At the HSE06+D3(BJ) level, Pt5S3Se5Te2 (P3m1, No. 156) ((0001) plane strained biaxially by -1%) (remark: doubtful: it relaxed to a cell whose proportions differ from the given one's by over 8%) shows an average DOS within approximately ±0.4 eV of the Fermi level of 0.167 states/eV per atom, a total energy per atom referenced to zero strain of 1.948 meV atom⁻¹ and an average of the two in-plane principal stresses (tension taken as positive) of -1.757 GPa.
At the rVV10 level, Hf3Se4Te2 (C2/m) shows an average DOS within approximately ±0.4 eV of the Fermi level of 0.181 states/eV per atom.
At the hybrid DFT (HSE06) level, Cd3Ir2Ag (P4/mmm, No. 123) shows an average DOS within approximately ±0.4 eV of the Fermi level of 0.284 states/eV per atom.
According to DFT (r2SCAN), TiNbCo2NiAl (C2/m, No. 12) has an average DOS within approximately ±0.4 eV of the Fermi level of 0.869 states/eV per atom and a highest phonon frequency at q = 0 for the cell used in the calculation of 388.3 1/cm.
At the DFT (PBEsol) level, NbPd2 (C2/m, No. 12) shows an average DOS within approximately ±0.4 eV of the Fermi level of 0.628 states/eV per atom.
According to r2SCAN+SOC, LaPtSb (Cmcm, No. 63) has an average DOS within approximately ±0.4 eV of the Fermi level of 0.364 states/eV per atom.
According to HISS, TaWMo2S8 (P3m1, No. 156) ((0001) plane strained biaxially by +1%) has an average DOS within approximately ±0.4 eV of the Fermi level of 0.149 states/eV per atom.
At the DFT (PBEsol) level, PtCu4 (I4/m) shows an average DOS within approximately ±0.4 eV of the Fermi level of 0.370 states/eV per atom.
At the vdW-DF-C09 level, ZnCu3O4 (Pm-3m) shows an average DOS within approximately ±0.4 eV of the Fermi level of 0.536 states/eV per atom and a highest phonon frequency at q = 0 for the cell used in the calculation of 483.4 1/cm.
According to DFT (PBEsol), omega-titanium has an average DOS within approximately ±0.4 eV of the Fermi level of 1.145 states/eV per atom.
According to optB88-vdW, Ba2Br5 (Ibam, No. 72) has an average DOS within approximately ±0.4 eV of the Fermi level of 0.227 states/eV per atom.
At the r2SCAN+rVV10 level, Y2Mn2IrRuGe4 (C222, No. 21) shows an average DOS within approximately ±0.4 eV of the Fermi level of 0.367 states/eV per atom, a spin polarization near the Fermi level of 35.34 % and a maximum atom-resolved spin moment of 3.390 Bohr magnetons.
According to DFT (r2SCAN), Nb5Zn (Cmmm, No. 65) has an average DOS within approximately ±0.4 eV of the Fermi level of 0.954 states/eV per atom and a highest phonon frequency at q = 0 for the cell used in the calculation of 233.3 1/cm.
According to DFT (PBEsol), SrCaAu2Zn2 (C2/m) has an average DOS within approximately ±0.4 eV of the Fermi level of 0.550 states/eV per atom and a highest phonon frequency at q = 0 for the cell used in the calculation of 197.4 1/cm.
According to hybrid DFT (HSE06), LaYGaGe (C2, No. 5) has an average DOS within approximately ±0.4 eV of the Fermi level of 0.569 states/eV per atom.
According to HISS, Ti2MoNi (Cmmm, No. 65) has an average DOS within approximately ±0.4 eV of the Fermi level of 0.565 states/eV per atom.
According to DFT (LDA), Ge4S2Se5Te (P3m1, No. 156) has an average DOS within approximately ±0.4 eV of the Fermi level of 0.359 states/eV per atom.
At the DFT (r2SCAN) level, LaAg4 (I4/mmm, No. 139) shows an average DOS within approximately ±0.4 eV of the Fermi level of 0.420 states/eV per atom and a highest phonon frequency at q = 0 for the cell used in the calculation of 193.5 1/cm.
At the DFT (PBEsol) level, Sc4FeRu3 (Im-3m, No. 229) shows an average DOS within approximately ±0.4 eV of the Fermi level of 1.006 states/eV per atom, a spin polarization near the Fermi level of -39.59 %, a Hill-averaged shear modulus GH of 52.10 GPa, a polycrystalline Young's modulus (Hill) of 138.9 GPa, a highest phonon frequency at q = 0 for the cell used in the calculation of 271.5 1/cm and a maximum atom-resolved spin moment of 1.712 Bohr magnetons.
According to DFT (LDA), Pt5Se6Te4 (P3m1) (+2.25% uniaxial strain along [11-20], other dimensions held) has an average DOS within approximately ±0.4 eV of the Fermi level of 0.354 states/eV per atom.
According to r2SCAN+D4, rock-salt InP (Fm-3m) has an average DOS within approximately ±0.4 eV of the Fermi level of 0.485 states/eV per atom.
According to DFT (PBEsol), V6Mn4CoPd (I4/mmm, No. 139) has an average DOS within approximately ±0.4 eV of the Fermi level of 0.897 states/eV per atom, a spin polarization near the Fermi level of 3.95 % and a maximum atom-resolved spin moment of 0.935 Bohr magnetons.
At the DFT (PBEsol) level, B2 cobalt monoaluminide shows an average DOS within approximately ±0.4 eV of the Fermi level of 0.490 states/eV per atom, a Hill-averaged shear modulus GH of 126.8 GPa, a polycrystalline Young's modulus (Hill) of 312.5 GPa, a C11 of 320.0 GPa, a C12 of 131.4 GPa and a C44 of 154.7 GPa. Experimentally, CoAl (Pm-3m) has a Young's modulus of 294 GPa (B2).
At the rev-vdW-DF2 level, Ti4WV3C4 (R3m) shows an average DOS within approximately ±0.4 eV of the Fermi level of 0.846 states/eV per atom.
At the DFT (r2SCAN) level, cobalt digermanide (Cmce, No. 64) (shear strain of +5.4% between the [001] and [100] directions) shows an average DOS within approximately ±0.4 eV of the Fermi level of 0.404 states/eV per atom, a total energy per atom referenced to zero strain of 9.252 meV atom⁻¹ and a shear stress of 3.875 GPa.
According to DFT (LDA), CoRh3Se8 (R-3m) has an average DOS within approximately ±0.4 eV of the Fermi level of 0.862 states/eV per atom.
At the optPBE-vdW level, GdLaO2 (C2/m) shows an average DOS within approximately ±0.4 eV of the Fermi level of 0.701 states/eV per atom, a spin polarization near the Fermi level of -44.02 % and a maximum atom-resolved spin moment of 6.655 Bohr magnetons.
According to DFT (LDA), Ba6InGaO10 (I-42m, No. 121) ((001) plane strained biaxially by +1.5%) has an average DOS within approximately ±0.4 eV of the Fermi level of 1.111 states/eV per atom.
At the hybrid DFT (HSE06) level, L10 CoPt (P4/mmm, No. 123) (remark: doubtful: the cell isn't fully relaxed) shows an average DOS within approximately ±0.4 eV of the Fermi level of 0.561 states/eV per atom, a spin polarization near the Fermi level of -66.32 % and a maximum atom-resolved spin moment of 2.372 Bohr magnetons. As measured, CoPt (P4/mmm) has an ordered moment of 1.7 μB (for Co, on a powder).
At the rMS-RPBEl level, discandium carbide (Fd-3m, No. 227) shows an average DOS within approximately ±0.4 eV of the Fermi level of 0.615 states/eV per atom.
At the r2SCAN+D3(BJ)-ATM level, Nb2Te (P4/nmm, No. 129) shows an average DOS within approximately ±0.4 eV of the Fermi level of 0.610 states/eV per atom.
At the HSEsol level, InGaSb2P4 (Amm2, No. 38) shows an average DOS within approximately ±0.4 eV of the Fermi level of 0.214 states/eV per atom.